Within DFT-PBEsol, MnFeCo3Ni3 intermetallic (No. 166) (+1.6% biaxial strain in the (0001) plane) is found to have a density of states N(E) averaged over approximately E_F ± 0.2 eV of 1.197 states/eV per atom, a spin polarization around the Fermi energy of -20.65 %, a maximum local spin moment of 2.762 μB and a direction-averaged in-plane stress σ_ip (positive for tension) of 7.032 GPa.

Within DFT (r2SCAN), lutetium germanide (LuGe2) (No. 65) (+2% biaxial strain in the (100) plane) is found to have a density of states N(E) averaged over approximately E_F ± 0.2 eV of 0.392 states/eV per atom, an elastic strain energy of 7.245 meV atom⁻¹ and a direction-averaged in-plane stress σ_ip (positive for tension) of 2.604 GPa.

A two-dimensional crystal of Ga2SeS was studied in r2SCAN+D3(BJ) (remark: doubtful), where its direction-averaged hole mass m_h (harmonic mean) equals 3.778 m_0.

A15 Nb3Al (Pm-3n) was studied in rSCAN (remark: doubtful: it includes the strain energy of another functional's geometry), where its ΔE_f equals -0.21 eV/atom. Experiment gives it a formation enthalpy of -77 kJ/mol (powder, 298 K, Knudsen effusion vapour pressure).

Within LAK, rock-salt TiN (No. 225) is found to have a volume of 9.8 Å³/atom. Experiment gives TiN (Fm-3m) a volume of 9.51 Å³/atom (diffraction).

Within HSE06@PBE, cubic K2ReBr6 (Fm-3m) (+2% biaxial strain in the (111) plane) (remark: not the ground state) is found to have a maximum local spin moment of 2.212 μB.

NbSiC2 (No. 156) was studied in DFT-PBEsol, where its volume equals 12.1 Å³/atom.

WMo intermetallic (No. 67) was studied in DFT-PBE, where its density of states N(E) averaged over approximately E_F ± 0.2 eV equals 0.552 states/eV per atom and its ⟨v_F⟩ equals 7.269 10⁵ m/s.

Within DFT (LDA), VSi (Fm-3m) is found to have a density of states N(E) averaged over approximately E_F ± 0.2 eV of 0.921 states/eV per atom, a ⟨v_F⟩ of 3.731 10⁵ m/s, an elastic modulus C11 of 358.4 GPa, an elastic modulus C12 of 55.22 GPa and an elastic modulus C44 of -1.29 GPa.

magnesium zinc oxide (MgZnO2) (No. 8) (-1% biaxial strain in the (100) plane) was studied in DFT-PBEsol, where its volume equals 11.7 Å³/atom.

Within r2SCAN+rVV10, manganese cobalt boride (MnCoB2) (No. 31) is found to have a calculated energy gap of 0.00 eV.

Zn4SSe2Te (No. 12) was studied in PET-OMAD-S (machine-learned potential), where its ΔE_f equals -0.38 eV/atom.

cobalt nitride (Co5N8) (No. 216) was studied in optB88-vdW (remark: doubtful: it includes the strain energy of another functional's geometry), where its ΔE_f equals 0.54 eV/atom.

A sheet of InGaS3 (on the lattice of InGaSe3) was studied in PBEsol+SOC (remark: doubtful), where its ionization energy equals 7.06 eV.

Within optB88-vdW, fluorite-type In2Pt is found to have a volume of 22.6 Å³/atom. Measurements on it find a volume of 21.37 Å³/atom (diffraction).

w-BN (No. 186) (+0.8% biaxial strain in the (11-20) plane) was studied in GFN1-xTB (tight binding), where its average electron effective mass equals 1.52 m_0.

GeSi4C5 (No. 156) was studied in DFT-PBEsol, where its average electron effective mass equals 0.33 m_0.

Within revTPSS, a two-dimensional crystal of tungsten molybdenum telluride (WMoTe4) is found to have an electron affinity χ of 3.65 eV.

Within DFT (r2SCAN), Cu3SbS4 (No. 217) (on the lattice of Na3SbS4) is found to have an avg. NN distance r_NN of 2.575 angstrom and an average nearest-neighbor distance at the 4-coordinate Cu site of 2.941 angstrom.

magnesium zinc selenide (Mg5ZnSe6) (No. 146) was studied in GLLB-SC, where its direction-averaged hole mass m_h (harmonic mean) equals 0.619 m_0.

Within PET-OMat-S (machine-learned potential), Fe2CoGa intermetallic (No. 123) is found to have a volume of 12.0 Å³/atom. Measurements on Fe2CoGa (Fm-3m) find a volume of 11.99 Å³/atom (diffraction).

ZnBeCd3SeTe4 (No. 21) was studied in DFT-PBE, where its volume equals 30.6 Å³/atom.

BeDyFe12 intermetallic (No. 226) was studied in DFT-PBE, where its a-axis length equals 11.30 angstrom.

Within PET-MAD-S 1.6 (machine-learned potential), AlGaPSb (No. 8) is found to have a volume of 24.5 Å³/atom.